Calculated properties

RbAuS, (100)-oriented film, roughly 10 angstroms thick | HSE06 | computed band gap: 2.9 eV
hexagonal ordered InGa0.5Al0.5O3 in P-6m2, no. 187, Cd_In center, substitution level 1/6 | PBEsol | energy of substitution: 3.1 eV
WMoS4 in R3m, P substituting for S (site 4 of 4), 1 in 16 | r2SCAN+D3(BJ) | lattice constant a: 3.185 angstrom | c-axis length: 36.15 angstrom | average of the 3 shortest interatomic distances from the doping site: 2.402 angstrom | relative change in mean atomic volume: -1.296 %
monoclinic BiSbSe2Te in C2/m, no. 12, ultrathin sheet, 2L | HSEsol | ionisation energy: 5.7 eV
monoclinic CsSc3Au2Te6 in C2/m, no. 12 | LDA | minimum distance between any two atoms: 2.699 angstrom
trigonal ordered In0.25Ga0.75Se0.25S0.75 in P3m1, no. 156, I_Se center, substitution level 1/4 | LDA (remark: doubtful) | total spin moment per cell: 0.000 μB | max. atomic spin moment m_s: 0.000 μB
B3 zinc oxide | PET-MAD-S 1.6 (machine-learned potential) | average volume per atom: 12 Å^3/atom; vs measured: ZnO (P63mc): volume = 11.90 Å³/atom (293 K, diffraction)
TiPdZn2 in P4/mmm, (110) surface, 6.4 Å film | PBEsol | mean NN distance: 2.577 angstrom | film thickness measured between the outermost atomic centers: 4.386 angstrom | minimum distance between any two atoms: 2.531 angstrom
monoclinic ordered Hf0.5Zr0.5S1.5Te0.5 in Cm, no. 8, ultrathin sheet, 3L | r2SCAN+D3(BJ) | mean NN distance: 2.599 angstrom | separation of the outermost nuclei along the surface normal: 15.91 angstrom | average interlayer spacing: 6.297 angstrom
rock-salt barium sulfide in Fm-3m, no. 225, (110) surface, 11.2 Å thick layer | PBEsol | mean NN distance: 3.069 angstrom | film thickness measured between the outermost atomic centers: 8.735 angstrom | minimum distance between any two atoms: 3.037 angstrom
orthorhombic Ta2NbC3 in Immm, no. 71 | PBE | lattice constant a: 3.166 angstrom | lattice parameter b: 4.482 angstrom | c-axis length: 9.507 angstrom | ρ_calc: 12.08 g/cm^3 | mean NN distance: 2.233 angstrom | minimum distance between any two atoms: 2.230 angstrom
WC-type niobium nitride in P-6m2, no. 187, (11-20) surface, 4.4 Å thick layer | MACE-MPA-0 (machine-learned potential) | surface energy per unit area: 2.5 J/m2